Calculated properties

[PET-OMat-S (machine-learned potential)] Nb2S3Se (space group P-6m2), neutral Nb vacancy (site 1 of 3), pure-element reservoirs, 36-atom supercell (remark: doubtful: it includes the strain energy of another functional's geometry): E_f = 4.06 eV
[MACE-MPA-0 (machine-learned potential)] Ge3Sn2SiN8 (space group C2): K_0 = 174 GPa
[PET-OMAD-S (machine-learned potential)] ZrTiSi2 (space group Pmn2_1) (remark: without LO-TO splitting): maximum zone-center phonon frequency (no LO-TO splitting) = 427 cm-1
[DFT (PBEsol)] Sc2InAl3N6 (space group P31m): ε(0) = 10.8
[SevenNet-l3i5 (machine-learned potential)] Pb2Sb3AsO12 (space group P312): K_0 = 95 GPa
[DFT (PBEsol)] ZrTaSi4 (space group F222), (110) surface, 4.3 Å film: density of electronic states g(E) within roughly 0.2 eV on either side of the Fermi level = 0.639 states/eV per atom
[PET-OMat-S (machine-learned potential)] GaAlGeO5 (space group Pc), neutral Al vacancy (5-fold site), 32-atom cell, from the pure elements: E_f = 12.35 eV
[DFT (PBE)] Be3Ni (space group I4/mmm), (100) surface, 7.8 Å film: WF = 4.57 eV
[DFT (PBEsol)] SiGe5 (space group I-4m2): atomic volume = 22.4 A^3/atom
[r2SCAN+rVV10] thortveitite-type magnesium pyroarsenate (110) (space group C2/m), thickness t = 10.2 Å (remark: doubtful: it includes the strain energy of another functional's geometry): surface energy = 0.75 J m⁻²
[HSE06@PBE] Al5P4As (space group Imm2), (100) surface, 7.8 Å film: computed minimum direct band gap = 2.203 eV
[DFT (PBE)] Pd2Ni3 (space group Immm): lattice constant a = 2.671 Å, unit-cell edge length b = 3.549 Å, unit-cell edge length c = 13.54 Å, ρ = 10.06 g cm⁻³, mean nearest-neighbour (NN) spacing = 2.501 Å, closest atom–atom distance = 2.408 Å
[PBE+D3(BJ)] WMo3S8 (space group Pmm2), neutral W-on-Mo antisite (site 1 of 3), 24-atom cell: computed largest eigenvalue gap in the neighborhood of the Fermi level = 0.799 eV, computed energy gap between occupied and unoccupied states = 0.799 eV
[DFT (LDA)] TiAlO3 (space group R3c), (11-20) surface, 7.4 Å film: net magnetization = 0.20 Bohr magnetons per atom
[LDA (VWN)] CdI2-type platinum dioxide: m_h* (harmonic average over directions) = 2.364 m₀
[DFT (r2SCAN)] NiAl (space group R-3m), (10-10) surface, 5.5 Å film (remark: doubtful: it includes the strain energy of another functional's geometry): surface energy = 1.83 J m⁻²
[DFT (PBE)] InGaAl2O6 (space group R3), Sn incorporated on the In sublattice, on 1 of 4 sublattice sites: lattice constant a = 5.086 Å, unit-cell edge length c = 13.50 Å, average distance from the dopant site to its 6 nearest neighbors = 2.221 Å, change in average atomic volume = 0.700 %
[SevenNet-0 (machine-learned potential)] Zr2CN (10-10) (space group R-3m), thickness t = 3.8 Å: surface energy = 2.20 J m⁻²
[MACE-MPA-0 (machine-learned potential)] cubic sodium selenoantimonate (001) (space group I-43m), thickness t = 7.4 Å: surface energy = 0.19 J m⁻²
[revPBE+D3(BJ)] zinc thiogallate (space group R-3m), freestanding sheet, 1L: valence band maximum below the vacuum level = 5.16 eV
[DFT (PBE)] HfNbTi2O8 (space group Cmm2), P incorporated on the O sublattice (site 2 of 4), on 1 of 16 sublattice sites: density of electronic states g(E) within roughly 0.4 eV on either side of the Fermi level = 0.213 states/eV per atom, spin polarization ratio near the Fermi energy = 23.89 %, total magnetization of the cell = 0.648 μB, highest spin moment of any atom = 0.180 μB
[DFT (r2SCAN)] lutetium monosulfide, slab model of the (001) surface, ≈11 Å thick, Lu → Zr substitution at the outermost Lu sites: density of electronic states g(E) within roughly 0.2 eV on either side of the Fermi level = 0.507 states/eV per atom
[DFT (r2SCAN)] 2H-tungsten disulfide, freestanding sheet, 1L: EA = 3.89 eV [measured: WS2 (R3m): electron affinity 3.62 eV (film, 1 layer, inverse photoemission with UPS)]
[GFN1-xTB (tight binding)] ZrTiSe3S (space group Amm2) (remark: doubtful: it relaxed to a cell whose proportions differ from the given one's by over 8%): density of electronic states g(E) within roughly 0.4 eV on either side of the Fermi level = 0.832 states/eV per atom, frequency of the highest optical mode at Γ in the computed cell = 330.1 cm-1, ΔE_mix vs. Cmmm ZrTiS4 and Cmmm ZrTiSe4 = -1.475 meV/atom
[DFT (PBE)] MgAg2, slab model of the (001) surface, ~10 Å thick ({0001} of the parent hexagonal lattice), outermost Ag replaced by Al: computed energy gap = 0.00 eV
[DFT (PBE)] NiGa2Se4 (101) (space group I-42m), thickness t = 14.8 Å: mean nearest-neighbour (NN) spacing = 2.382 Å, film thickness t from the outermost nuclear positions = 13.91 Å, closest atom–atom distance = 2.307 Å
[DFT (LDA)] alpha-cristobalite germania (001) (space group P4_12_12), thickness t = 10.8 Å (remark: doubtful: it includes the strain energy of another functional's geometry): surface energy = 1.72 J m⁻²
[DFT (PBEsol)] VMnAlB2 (010) (space group Amm2), thickness t = 4.4 Å (remark: doubtful): mean nearest-neighbour (NN) spacing = 1.980 Å, film thickness t from the outermost nuclear positions = 2.985 Å, closest atom–atom distance = 1.720 Å
[RPBE] alpha-titanium aluminum carbide 312: density of electronic states g(E) within roughly 0.4 eV on either side of the Fermi level = 0.325 states/eV per atom
[r2SCAN+SOC] ThSiS (space group I4/mmm), Ge incorporated on the Si sublattice, on 1 of 10 sublattice sites (remark: doubtful): density of electronic states g(E) within roughly 0.4 eV on either side of the Fermi level = 0.173 states/eV per atom
[DFT (r2SCAN)] Ti2SiGe (space group C2/m): closest atom–atom distance = 2.606 Å
[PET-OMAD-S (machine-learned potential)] B12P6As3Bi2Sb (space group Pm): formation energy per atom = 0.03 eV atom⁻¹